Q: What does DFT-HSE06 give for HfY2MgO6 (R-3)?
A: The average volume per atom is 12.5 Å3/atom.

Q: What does PET-OMat-S (machine-learned potential) give for AgLaPbSeTe2 (Cmcm)?
A: The average volume per atom is 30.6 Å3/atom.

Task: estimate the r2SCAN+D3(BJ)-ATM result for Rb2MgGeO4 (I-4).
Answer: average volume per atom 16.5 Å3/atom

Task: estimate the PET-OMat-S (machine-learned potential) result for PdCoNb (Imm2) (remark: doubtful).
Answer: average volume per atom 14.8 Å3/atom

Q: What does DFT-PBEsol give for Be2Ge2PBiAs2 (C2)?
A: The average volume per atom is 20.7 Å3/atom.

Task: estimate the DFT-r2SCAN result for CsNaLiAs (R3m).
Answer: average volume per atom 32.8 Å3/atom

Q: What does DFT-HSE06 give for LaAcAg2Se4 (P2/m)?
A: The average volume per atom is 27.0 Å3/atom.

Task: estimate the PBEsol+U result for ZnMoO4 (zinc molybdate) (I4_1/a) (at a pressure of 12 GPa) (remark: doubtful: it relaxed to a cell whose proportions differ from the given one's by over 8%).
Answer: average volume per atom 9.3 Å3/atom
In the lab, ZnMoO4 (P-1) at ambient pressure shows a volume of 14.27 Å³/atom (diffraction).

Task: estimate the DFT-PBEsol result for VTiHfN3 (P3m1) (+0.8% (0001) biaxial strain).
Answer: average volume per atom 9.8 Å3/atom

Q: What does DFT-r2SCAN give for YLaMg (I4mm)?
A: The average volume per atom is 31.4 Å3/atom.

Task: estimate the HSE06+D3(BJ) result for Pt2Ta2HfS10 (C2/m) (+0.75% (100) biaxial strain).
Answer: average volume per atom 19.0 Å3/atom

Task: estimate the DFT-r2SCAN result for AlHg2AgO4 (I-42m).
Answer: average volume per atom 15.0 Å3/atom